AlNO4 [P21] by MACE-MPA-0 (machine-learned potential) -> lowest q = 0 optical phonon frequency ν_opt (minus sign if imaginary) 55.60 cm⁻¹
Zr2O [P-3m1] by HSE12s (remark: without LO-TO splitting) -> highest optical phonon frequency at Γ 423 cm⁻¹
PbZn3Se3Te [P3m1] by HSE06 -> computed band-gap energy 1.2 eV
Sc4IrZn3 [P4/mmm] by PBEsol -> resistivity ρ at 300 K 37 μΩ·cm
Ta5Nb3Pt2 [Amm2] by LDA -> DOS near E_F (about ±0.4 eV) 1.026 states/eV per atom
In2Al2AsN3 [P3m1] by HSE06 -> DOS near E_F (about ±0.2 eV) 0.105 states/eV per atom
Al3CuNiCo [P3m1], -1.6% equibiaxial strain in (11-20) by HSE06 -> computed band-gap energy 0.0 eV
rocksalt MgS [Fm-3m] by PBEsol -> V/N 17 Å³ per atom [lab value: volume 17.61 Å³/atom (diffraction)]
Al3Ta [Pm-3m] by PET-OMAD-S (machine-learned potential) -> v_L (polycrystal) 5.032 km/s, shear sound speed (polycrystalline) 2.435 km/s, Debye temperature derived from elastic moduli 325.9 K
BeMg3Se4 [P-43m] by PBEsol -> static relative permittivity 8
HfOS [P4/nmm] by PET-OMat-S+D3(BJ) (machine-learned potential) -> V/N 13 Å³ per atom
Cu2V4CN [P-3m1] by r2SCAN -> density ρ 6.611 g/cm³, average distance from each atom to its closest neighbor 2.146 Å, a-axis lattice constant 2.857 Å, lattice parameter c 12.68 Å, mean distance between the copper site and the 12 closest atoms 2.755 Å